Calculated properties

Cu2HfTe3 (Imm2, no. 44) | hybrid DFT (HSE06) | volume per atom: 29.2 Å3/atom [observed: Cu2HfTe3 (C2/m): volume 24.42 Å³/atom (diffraction)]
NaSr2Pb2B3N6 (Fmmm, no. 69) | hybrid DFT (HSE06) | volume per atom: 15.4 Å3/atom
PbTi2SiO6 (Fm-3m, no. 225), at 8 GPa | rMS-RPBEl | volume per atom: 11.6 Å3/atom
KHgCl3 (Pm-3m, no. 221) | HSE12s | volume per atom: 29.3 Å3/atom
MgMnCu4Cd2 (P4/mmm, no. 123) | DFT (r2SCAN) | volume per atom: 15.0 Å3/atom
pavonite (AgBi3S5) | DFT (r2SCAN) | volume per atom: 25.0 Å3/atom [observed: volume 24.46 Å³/atom (diffraction)]
Cd2Sn2ZnSe5 (R3m, no. 160), at 1.5 GPa | PET-MAD-S 1.6 (machine-learned potential) | volume per atom: 23.1 Å3/atom
ordered Mg0.5Zn0.5O (P3m1, no. 156) | DFT (r2SCAN) | volume per atom: 11.8 Å3/atom
Zr4HfAlN6 (C2/m, no. 12) | HISS | volume per atom: 12.7 Å3/atom
ordered HgSe0.5Te0.5 (I-42m, no. 121) | SevenNet-l3i5+D3(BJ) (machine-learned potential) | volume per atom: 32.3 Å3/atom
Ba4Pt (Pm-3m), -0.75% biaxial strain in the (001) plane | hybrid DFT (HSE06) | volume per atom: 52.3 Å3/atom
Sc2RuPt (Fm-3m, no. 225) | DFT (PBEsol) | volume per atom: 16.4 Å3/atom
ordered PbSnS1.5Te0.5 (Cm, no. 8) | SevenNet-0 (machine-learned potential) | volume per atom: 28.2 Å3/atom
CH5NS2 (Pc, no. 7), at 4 GPa | DFT (LDA) | volume per atom: 9.9 Å3/atom
Al4CN2Se (I-42m, no. 121) | B3LYP | volume per atom: 13.3 Å3/atom
Pb3SiC6 (R3m, no. 160) | rev-vdW-DF2 | volume per atom: 14.8 Å3/atom
GeSeS (P4/mbm, no. 127) | DFT (r2SCAN) | volume per atom: 21.0 Å3/atom
Mo3PtS7Te (Pm, no. 6), +2.4% uniaxial strain along [100] | GFN1-xTB (tight binding) (remark: doubtful: it relaxed to a cell whose proportions differ from the given one's by over 8%) | volume per atom: 19.1 Å3/atom
SnPt2Se6 (C2/m, no. 12), +0.5% uniaxial strain along [010] | rev-vdW-DF2 | volume per atom: 23.6 Å3/atom
ordered Mg0.75Zn0.25S (P-43m, no. 215) | DFT (r2SCAN) | volume per atom: 21.8 Å3/atom
Zn2SiO4-II, at 2.5 GPa | DFT (PBEsol) | volume per atom: 11.2 Å3/atom [observed: Zn2SiO4 (R-3) at ambient pressure: volume 12.52 Å³/atom (diffraction)]
Zr2Mn (I4/mmm, no. 139) | DFT (PBEsol) | volume per atom: 17.6 Å3/atom
Sc4Bi3Se (Cmmm, no. 65), at 4.5 GPa | DFT (PBEsol) | volume per atom: 23.2 Å3/atom
ordered Ga0.5Al0.5Bi (Ama2, no. 40) | DFT (PBEsol) | volume per atom: 31.9 Å3/atom